We ran DFT (r2SCAN) on orthorhombic tin(II) tungstate in Pnna and found that its volume is 13.8 Å³ per atom. Experimentally, SnWO4 (Pnna) has a volume of 13.65 Å³/atom (diffraction). We ran anisotropic Eliashberg theory in r2SCAN on hexagonal Hf4GaC2 in P63/mmc and found that its superconducting temperature by anisotropic Eliashberg theory in r2SCAN is 0.2 K.